Benchmark for IrSb (P63/mmc)

Lattice constant c. Calculations give 5.559 Å with r2SCAN meta-GGA and 5.525 Å with GGA-PBEsol. Measurements give 5.521 Å (NiAs type, 298 K).

Lattice constant a. Calculations give 4.028 Å with r2SCAN meta-GGA and 4.017 Å with GGA-PBEsol. Measurements give 3.978 Å and 3.98 Å (NiAs type).